With optB86b-vdW, we obtain for Er$_{3}$Al$_{5}$O$_{12}$ garnet an atomic volume of 10.8 Å³ per atom. Experimentally, it has a volume of 10.75 Å³/atom (295 K, diffraction).